RuZn6 [Fm-3m] (no spin) was studied in r2SCAN, where its crystallographic density Dx equals 7.85 g/cm³, its atomisation energy per atom equals 2.31 eV per atom and its density of states at the Fermi level equals 0.412 per eV per atom.
Within r2SCAN+rVV10, HgCu [Pm3̄m, no. 221] is found to have a bulk modulus of 117 GPa.
Within r2SCAN, AlSbO₄ (aluminium antimonate) [Cmmm, no. 65] (temperature: 300) is found to have a highest principal lattice thermal conductivity (LTC) at room temperature from an r2SCAN phonon BTE calculation of 58.44 W/mK, a lattice contribution to the thermal conductivity at room temperature (directional average, single isotope per element, r2SCAN + BTE) of 44.43 W/mK, a Γ_4ph/Γ_total of heat-carrying phonons at room temperature (r2SCAN, BTE) of 2.5 %, a phonon MFP at 50% of cumulative κL at room temperature from the Boltzmann transport equation with r2SCAN of 72.9 nm, a κ_lat along the a axis at room temperature from the phonon Boltzmann equation in r2SCAN of 27.74 W/mK and a component of the lattice thermal conductivity tensor along b at room temperature (DFT-r2SCAN, BTE) of 45.69 W/mK.
Within r2SCAN, MoTa (110) [P4/nmm, no. 129] is found to have a work function of 4.7 eV.
In2Se3 [P21] (temperature: 600, bands: hse06, carriers: electrons, doping: 19) was studied in phonons at Γ and the response to a field (r2SCAN+rVV10), where its total (electronic + ionic) dielectric constant passed to AMSET equals 22.2 and its effective POP energy equals 15 meV.
ScRhB₂O₆ [R3̄, no. 148] was studied in r2SCAN, where its calculated bandgap energy equals 2.0 eV.
Within r2SCAN, CdTiO₃ (cadmium metatitanate) [R3c, no. 161] is found to have a volume of 11 Å³ per atom. Experiment gives CdTiO3 (Pna21) a volume of 11.03 Å³/atom (diffraction).
Within r2SCAN+U, CuErO₂ [P6₃/mmc, no. 194] is found to have an elastic shear modulus of 38 GPa and an elastic modulus (E) of 104 GPa.
GaCu₂Mg [P6₃/mmc, no. 194] was studied in r2SCAN, from the Fermi surface, where its average unscreened plasma frequency equals 7.13 eV.
Within r2SCAN+U, RhMn₂O₆ [P4₂/mnm, no. 136] is found to have a bulk modulus of 252 GPa.
ZnAl [R-3m] was studied in r2SCAN, where its average interband ε2 from 800 to 2500 nm equals 57.1, its ⟨σ_abs⟩/V over the 700–1350 nm band for a small sphere in H₂O equals 1.3 μm² per μm³ and its ⟨σ_abs⟩/V over the 400–700 nm band for a small sphere in H₂O equals 3.6 μm² per μm³.
layered lithium niobite was studied in r2SCAN+rVV10, where its bulk modulus equals 171 GPa.